DFT-PBEsol gives AuZnAs [P63mc, No. 186] a density of 9.309 g/cm³, a mean distance to the nearest neighbour of 2.477 Å, a lattice constant a of 4.393 Å, a lattice constant c of 7.200 Å and a mean distance from the Au site to its 6 nearest neighbours of 2.606 Å.

r²SCAN+rVV10 gives Hf4TiC5 [R-3m] a density of states within about 0.2 eV of the Fermi level of 0.129 states/eV per atom.

DFT (r2SCAN) gives Nb6AlSnC2 [Fm-3m, No. 225] a density of states within about 0.2 eV of the Fermi level of 1.433 states/eV per atom.

hybrid DFT (HSE06) gives Y3Co7Pd2 [R-3m, No. 166] a density of states within about 0.4 eV of the Fermi level of 0.371 states/eV per atom, a spin polarisation near the Fermi level of -2.12 % and a largest spin moment on one atom of 2.124 μB.

DFT-PBEsol gives MoN [P63/mmc, No. 194] a volume of 9.8 Å³/atom. Measurements on MoN (P63mc) find a volume of 10.01 Å³/atom (diffraction).

MACE-MPA-0 (machine-learned potential) gives VNi5Cu2 [I4/mmm, No. 139] a shear modulus (Hill average) of 91.67 GPa, a Young's modulus (Hill average) of 235.4 GPa, an elastic constant C11 of 261.7 GPa, an elastic constant C12 of 151.1 GPa, an elastic constant C13 of 138.2 GPa and an elastic constant C33 of 258.6 GPa.

MS-B86bl predicts that Y2Hg2In [P4/mbm, No. 127] ((100) in-plane biaxial strain of -4.5%) has a density of states within about 0.2 eV of the Fermi level of 0.662 states/eV per atom.

hybrid DFT (HSE06) gives FeCu3Ni3 [I4mm, No. 107] (remark: doubtful: it relaxed to a cell whose proportions differ from the given one's by over 8%) a calculated band gap of 0.00 eV.

hybrid DFT (HSE06) gives SnSi5C2 [Pmm2] (+1.8% shear strain between [010] and [100]) a calculated band gap of 0.00 eV.

hybrid DFT (HSE06) gives Mn3PdNi4 [Pmm2, No. 25] (remark: not the ground state) a calculated band gap of 0.00 eV.

DFT-PBEsol gives BaCuZn2 [Cmcm, No. 63] a density of states within about 0.2 eV of the Fermi level of 0.498 states/eV per atom.

rVV10 predicts that YFeC2 [P4/nmm, No. 129] has a volume of 11.7 Å³/atom.

BLYP predicts that Zr2TiGe6 [C222, No. 21] has a formation energy of -0.25 eV/atom.

DFT (r2SCAN) gives Fe5Pt4Pd [Pmmm, No. 47] (under an applied pressure of 8 GPa) a density of states within about 0.2 eV of the Fermi level of 0.553 states/eV per atom, a spin polarisation near the Fermi level of -52.80 % and a largest spin moment on one atom of 3.303 μB.

DFT (r2SCAN) predicts that Cu5Co7 [P3m1] has a net magnetic moment of 1.01 μB/atom.

SevenNet-0 (machine-learned potential) predicts that Ti4NbCo5 [P4/mmm] (-2.4% biaxial strain in the (100) plane) has an energy relative to the unstrained cell of 2.175 meV/atom and a mean in-plane stress, positive in tension of -1.209 GPa.